Simulation summary

Q: What does DFT-r2SCAN give for NaBaCu2Sb2 (P-3m1)?
A: The volume is 26.4 Å³/atom.

Q: What does r2SCAN+rVV10 give for BaZnSi (P63/mmc)?
A: The net magnetic moment is 0.00 μB/atom.

Task: estimate the DFT-HSE06 result for KCdAs (P4/nmm).
Answer: computed band gap 0.83 eV

Q: What does DFT-r2SCAN give for CsLiS (No. 129)?
A: The formation energy is -1.38 eV/atom.

Task: estimate the DFT-HSE06 result for Cu3Ga3Se4S2 (No. 21).
Answer: volume 21.0 Å³/atom

Q: What does DFT-PBEsol give for A15 Nb3Te?
A: The coherence length without defects is 159 nm, the product of λ and the phonons' mean square energy is 252 meV², the spread of the superconducting gap over the Fermi surface is 32 %, the London penetration depth without defects is 54 nm and the logarithmic mean energy of the phonons that couple is 19.4 meV.

Task: estimate the DFT-r2SCAN result for Gd2UO6 (No. 71).
Answer: largest atomic moment 6.87 μB, magnetisation 0.00 T and lead of parallel spins over the best other order -2 meV per magnetic atom

Q: What does DFT-r2SCAN give for Li3LaMoN4 (I222)?
A: The net magnetic moment is 0.00 μB/atom.

Q: What does DFT-HSE06 give for Ba2ScSbO6 (No. 225)?
A: The computed band gap is 5.35 eV.
Experimentally, it has a band gap of 4.2 eV (powder, diffuse reflectance).

Q: What does DFT-r2SCAN give for hexagonal ZrP (P63/mmc)?
A: The phonon-limited resistivity at 300 K is 29.7 μΩ cm.

Q: What does r2SCAN+rVV10 give for Na5VS4Cl2 (No. 38)?
A: The static dielectric constant is 7.2.

Task: estimate the DFT-HSE06 result for SrGaSiH (No. 156).
Answer: computed band gap 0.94 eV

Q: What does r2SCAN+rVV10 give for BaSrMg2Se4 (Cm)?
A: The density is 4.36 g/cm³ and the cohesive energy is 4.21 eV/atom.

Task: estimate the DFT-r2SCAN result for CsNbB2O6 (No. 31).
Answer: electronic permittivity 3.23, lowest optical vibration at Γ 21 cm⁻¹, highest vibration at Γ, with the longitudinal shift 1529 cm⁻¹ and mean frequency of the polar vibrations 110 cm⁻¹

Task: estimate the DFT-HSE06 result for beta-silver monoiodide.
Answer: computed band gap 2.53 eV
In experiments on it, the band gap is 2.8 eV.

Q: What does DFT-HSE06 give for W3MoTe8 (No. 187)?
A: The computed least direct gap is 1.22 eV.

Q: What does phonons alone in PBEsol, at 300 K give for NaSr2Cu2I2 (P-6m2)?
A: The mean free path of electrons at 300 K is 10.2 nm.

Task: estimate the r2SCAN+rVV10 result for RbCaH2F (No. 123).
Answer: volume 17.7 Å³/atom

Q: What does DFT-r2SCAN give for Ca2ScAsO6 (No. 14)?
A: The formation energy is -2.88 eV/atom.

Task: estimate the DFT-PBEsol result for AgSe2 (Pnnm).
Answer: volume 22.5 Å³/atom

Q: What does DFT-r2SCAN give for Sr4Re7O28Cl (No. 1)?
A: The static dielectric constant is 5.2.

Q: What does DFT-r2SCAN give for Li2PbSn2 (Cmmm)?
A: The share of sunlight that a flat surface absorbs is 18 %, the plasmonic quality −ε1/ε2 at 300 nm is 0.70, the reflectance at 300 nm is 51 % and the transmittance of daylight through a film 10 nm thick is 23 %.

Q: What does DFT-r2SCAN give for silver monoxide (AgO) (No. 180)?
A: The volume is 13.0 Å³/atom.
Experiment gives AgO (C2/c) a volume of 13.31 Å³/atom (diffraction).

Q: What does HSE06+D3 give for Ba2BiInSe5 (Cmc21)?
A: The formation energy is -1.44 eV/atom.